Calculated properties

| formula | space group | system | functional | remark | calculated smallest direct gap [eV] | experiment |
|---|---|---|---|---|---|---|
| SnO2 | P3221 | - | LDA | - | 2.058 | SnO2 (rutile, P42/mnm): band gap 3.7 eV |
| GeSi2 | C2/m | uniaxial [100] strain of +1.5% | GGA-PBE | - | 0.330 | - |
| ordered GeS0.5Se0.25Te0.25 | Cm | uniaxial [001] strain of +3% | rSCAN | - | 0.470 | - |
| ordered W0.5Mo0.5O3 | P4mm | -2% biaxial strain parallel to (001) | GGA-PBE | - | 0.149 | - |
| rh-In2O3 | - | -1% biaxial strain parallel to (0001) | HSE06@PBE | - | 2.753 | unstrained In2O3 (cubic, Ia-3): band gap 2.8 eV |
| ordered Ga0.8In0.2N | R-3m | +1% biaxial strain parallel to (0001) | HSEsol | - | 2.017 | Ga0.8In0.2N (alloy, P63mc): band gap 2.58 eV (film, 51 nm, band-edge photoluminescence peak) |
| gamma-Si3N4 | - | - | HSE03 | - | 4.519 | band gap 4.8 eV (c (cubic)) |
| Sc3In2GaN6 | R3 | - | GW (G0W0 from PBE) | - | 2.241 | - |
| Sr3NCl3 | Pm-3m | - | PBE+D3 | - | 1.146 | - |
| YNbO4 | P-4m2 | at 4 GPa | GGA-PBEsol | - | 2.120 | YNbO4 (C2/c) at ambient pressure: optical gap 4.3 eV (luminescence excitation spectrum) |
| ordered Au3Ga0.5Al0.5F6 | R-3m | at a pressure of 5 GPa | HSE06@PBE | - | 1.213 | - |
| ordered ZnSe0.5Te0.5 | P3m1 | - | r2SCANh | - | 1.522 | ZnSe0.5Te0.5 (alloy, F-43m): band gap 2.12 eV |
| AuScF4 | R-3m | - | GGA-PBEsol | - | 0.623 | - |
| ordered Hf0.75Ti0.25O2 | P-43m | - | PBE0 | - | 6.022 | - |
| RbCaF3 | Pm-3m | - | HSEsol | - | 8.693 | band gap 10.9 eV |
| Cd2Ga2O5 | P-3m1 | at a pressure of 4 GPa | GW (G0W0 from PBE) | - | 1.694 | - |
| rutile TiO2 | - | -3% biaxial strain parallel to (001) | PW91 | - | 1.822 | unstrained TiO2 (rutile, P42/mnm): smallest direct gap 3.2 eV |
| MgZrTiO5 | Amm2 | shear strain of +3% between the [100] and [010] directions | HSE | - | 4.851 | - |
| wurtzite MgTe | - | at a pressure of 3 GPa | GW (G0W0 from PBE) | - | 3.920 | MgTe (β, wurtzite, P63mc) at ambient pressure: band gap 3.49 eV (direct) |
| H2CdO2 | P-3m1 | - | LDA | - | 2.123 | - |
| CdI2 | - | free-standing 2D crystal, +1% in-plane biaxial strain | HSE06@PBE | - | 3.570 | - |
| ordered In0.5Ga0.5P0.5As0.5 | P3m1 | - | r²SCAN | doubtful: the gap is so narrow that the bands may be crossed or inverted | 0.057 | - |
| marcasite RuP2 | - | +3% biaxial strain parallel to (100) | GGA-PBE | - | 0.958 | - |
| CaC2 | I4/mmm | - | AM05+SOC | - | 2.189 | - |